Simulation summary

| formula | symmetry | case | functional | remark | result | expt. |
|---|---|---|---|---|---|---|
| D023 Al₃Zr | I4/mmm | Ta incorporated on the Zr sublattice, x_Ta = 25% | SCAN | - | near-Fermi-level density of states (DOS, window half-width ≈ 0.4 eV) 0.266 states/eV per atom | - |
| rhombohedral InO₄ScZn | R3m | neutral O vacancy defect (next to 1 Sc and 3 Zn), calculated in a cell of 28 atoms | HSEsol | - | computed maximum gap around the Fermi energy 1.994 eV; computed gap between the highest occupied and lowest unoccupied levels 1.994 eV | - |
| (010)-oriented orthorhombic AgSeTl surface | Pnma | 4.6 Å slab | PBE0@PBE | - | computed energy gap 2.4 eV | - |
| orthorhombic F₄FeNi | Cmmm | - | GGA-PBEsol | - | cell volume per atom 12 A^3/atom | - |
| monoclinic ordered Ge₀.₅Si₀.₅P | Cm | - | MACE-MPA-0+D3(BJ) (machine-learned potential) | - | min. optical phonon freq. at Γ (imag. as negative) 66.02 cm^-1 | - |
| Zn3CdSe2STe | Pmm2 | - | HSE06+D3(BJ) | doubtful: it includes the strain energy of another functional's geometry | energy of mixing ΔE_mix (reference states: Cd₄Se₂STe and Zn₄Se₂STe, both in space group Pmm2) -0.796 meV per atom | - |
| (110)-oriented CdTe surface | - | 6.9 Å slab | revPBE+D3 | - | EA 3.4 eV | CdTe (F-43m): electron affinity 4.28 eV |
| trigonal CuI | P3m1 | atomically thin sheet, 2 layers thick | HSE | - | valence band maximum below the vacuum level 5.6 eV | CuI (F-43m): ionisation energy 5.2 eV |
| orthorhombic ordered In₀.₅Al₀.₅BP₂ | Amm2 | Sn incorporated on the Al sublattice (site 1 of 2), sublattice concentration 1/4 | r²SCAN | - | lattice constant a 3.581 angstrom; b-axis length 7.147 angstrom; c 21.39 angstrom; average nearest-neighbor distance at the 4-coordinate dopant site 2.477 angstrom; relative change in volume per atom 1.491 % | - |
| dolomite-type B₂CaO₆Sn | - | - | SevenNet-0 (machine-learned potential) | - | cell volume per atom 11 A^3/atom | volume 10.96 Å³/atom (diffraction) |
| A15 HgTi₃ | - | neutral Hg vacancy defect, calculated in a cell of 32 atoms | RPBE | - | near-Fermi-level density of states (DOS, window half-width ≈ 0.4 eV) 1.254 states/eV per atom | - |
| tetragonal CuO₂Sn | P4mm | atomically thin sheet, 2 layers thick | rVV10 | doubtful | near-Fermi-level density of states (DOS, window half-width ≈ 0.2 eV) 0.280 states/eV per atom | - |
| tetragonal O₃W | P4/nmm | - | GGA-PBEsol | - | cell volume per atom 14 A^3/atom | volume 13.83 Å³/atom (diffraction) |
| triclinic O₈Ti₃V | P1 | - | GGA-PBEsol | - | computed maximum gap around the Fermi energy 2.024 eV; computed gap between the highest occupied and lowest unoccupied levels 0.000 eV | - |
| monoclinic CoOsSb₄ | P2/m | - | PET-OMat-S (machine-learned potential) | - | cell volume per atom 21 A^3/atom | - |
| orthorhombic CoSiV | Pnma | - | BLYP | doubtful: it includes the strain energy of another functional's geometry | formation energy per atom -0.4 eV atom⁻¹ | - |
| As2Te3 | C2/m | O substituting for As (6-fold site), 12.5% O | PBE+D3(BJ) | - | lattice constant a 13.24 angstrom; b-axis length 4.071 angstrom; c 10.01 angstrom; average nearest-neighbor distance at the 6-coordinate dopant site 2.866 angstrom; relative change in volume per atom -2.982 % | - |
| (0001)-oriented omega-Ti surface | - | 9.3 Å slab | MEAM (force field) | - | γ_surf 1.9 J/m2 | Ti (phase not stated): mean surface energy 1.69 J/m² (solid-vapor, at the melting point) |
| (110)-oriented AsIn surface | - | 12.9 Å slab | GGA-PBE | - | EA 4.2 eV | electron affinity 4.9 eV (single crystal, (110) face, photoelectric threshold minus gap) |
| Ru3Ga | P63/mmc | - | MACE-MPA-0 (machine-learned potential) | - | Hill shear modulus 71.21 GPa; VRH Young's modulus 194.9 GPa; elastic tensor component C11 326.8 GPa; elastic tensor component C12 198.9 GPa; elastic tensor component C13 192.6 GPa; elastic tensor component C33 421.5 GPa | - |
| tetragonal BiLa₄Sb | I4mm | neutral Sb vacancy defect, calculated in a cell of 30 atoms | GGA-PBE | - | near-Fermi-level density of states (DOS, window half-width ≈ 0.4 eV) 1.344 states/eV per atom | - |
| ordered BiSbSe₀.₅S₁.₅Te | - | atomically thin sheet | GGA-PBE | doubtful | valence band maximum below the vacuum level 5.8 eV | - |
| monoclinic ordered W₀.₅Mo₀.₅Se₂ | C2/m | - | MACE-MPA-0 (machine-learned potential) | doubtful: it includes the strain energy of another functional's geometry | formation energy per atom -0.6 eV atom⁻¹ | - |
| (112̄0)-oriented rhombohedral ordered Cd₀.₅Zn₀.₅Se surface | R3m | 8.3 Å slab | HSE06@PBE | - | EA 3.8 eV | - |
| (010)-oriented marcasite FeTe₂ surface | - | 18.5 Å slab | GGA-PBEsol | doubtful | near-Fermi-level density of states (DOS, window half-width ≈ 0.2 eV) 0.578 states/eV per atom | - |
| (101̄1)-oriented rhombohedral Ba₂N surface | R3̄m | 10.1 Å slab | r²SCAN | - | γ_surf 0.3 J/m2 | - |
| In2BrI | Amm2 | sheet, 3 layers | HSE06@PBE | doubtful | valence band maximum below the vacuum level 4.9 eV | - |
| tetragonal AgTi₂ | I4/mmm | Au incorporated on the Ag sublattice, sublattice concentration 1/9 | r²SCAN | - | ΔE_sub -1.0 eV | - |
| (101)-oriented tetragonal As₂BaCo₂ surface | I4/mmm | 11.0 Å slab | GGA-PBE | - | work function φ 4.0 eV | - |
| (100)-oriented tetragonal ordered AlAs₀.₈Sb₀.₂ surface | I4̄m2 | 6.1 Å slab | HSE | - | computed energy gap 0.4 eV | - |
| (001)-oriented eta-AuSn₄ surface | Ccce | 13.3 Å slab | GGA-PBEsol | doubtful: it includes the strain energy of another functional's geometry | γ_surf 0.7 J/m2 | - |
| 2H-S₂Sn | - | - | PBE+D3 | - | computed minimum direct band gap 1.627 eV | smallest direct gap 2.88 eV (CdI2 type, single crystal, forbidden direct transitions, optical absorption) |